DFT results

r2SCAN+U predicts that trigonal CuBe2AlO4 (P-3m1) has a bulk modulus of 204 GPa.

r2SCAN+U gives monoclinic Rb2V2WTeO12 (C2) a bulk modulus of 91 GPa.

r2SCAN+U predicts that rhombohedral CdNiO2 (R-3m) has a bulk modulus of 176 GPa.

LDA predicts that hexagonal Sc2MoTc3 (P63/mmc) has a bulk modulus of 208 GPa.

r²SCAN predicts that tetragonal ScMnPd2Sb2 (P-4m2) has a bulk modulus of 104 GPa.

r²SCAN gives orthorhombic Si5As2 (Cmcm) a bulk modulus of 56 GPa.

GGA-PBEsol gives cubic Au4Be3 (Im-3m) a bulk modulus of 153 GPa.

Experiment gives GeTe (R3m) a bulk modulus of 49.9 GPa. r2SCAN+rVV10 predicts that γ-GeTe (Pnma) has a bulk modulus of 28 GPa.

r2SCAN+rVV10 gives cubic NiCuAl2 (Fm-3m) a bulk modulus of 162 GPa.

r2SCAN+rVV10 predicts that trigonal PbGe2Te3 (P3m1) has a bulk modulus of 37 GPa.

r²SCAN predicts that rhombohedral Mg2InB2 (R-3m) has a bulk modulus of 90 GPa.

r²SCAN gives NiSO4 (Cmcm) a bulk modulus of 95 GPa.

r²SCAN predicts that cubic Ba6Sn2NH (Fm-3m) has a bulk modulus of 29 GPa.

r²SCAN gives antiperovskite Rb3AuO (Pm-3m) a bulk modulus of 18 GPa.

r²SCAN predicts that Rb3Ba4AgHf2Zr2Nb4O24 (Cmm2) has a bulk modulus of 172 GPa.

r²SCAN gives OsTe2 (Pnma) a bulk modulus of 121 GPa.

GGA-PBEsol gives tetragonal MgIrH2 (P4/mmm) a bulk modulus of 145 GPa.

r2SCAN+rVV10 gives tetragonal Rb2BaSnTe4 (I-42m) a bulk modulus of 18 GPa.

In experiments on Ti2AlN (P63/mmc), the bulk modulus is 169 GPa (powder, synchrotron X-ray diffraction in a diamond anvil cell to about 50 GPa). r²SCAN predicts that Ti2AlN (P63/mmc) has a bulk modulus of 168 GPa.

r²SCAN gives ZrSn2O6 (Cmmm) a bulk modulus of 208 GPa.

r2SCAN+U gives trigonal Pb2ZnCoGe2O8 (P3) a bulk modulus of 47 GPa.

r²SCAN gives hexagonal Nb2V3Si (P63/mmc) a bulk modulus of 198 GPa.

r2SCAN+rVV10 predicts that triclinic Cu2Hg2Cd2In2SnS9 (P1) has a bulk modulus of 58 GPa.

r2SCAN+rVV10 predicts that RuMo2Se4 (P-1) has a bulk modulus of 53 GPa.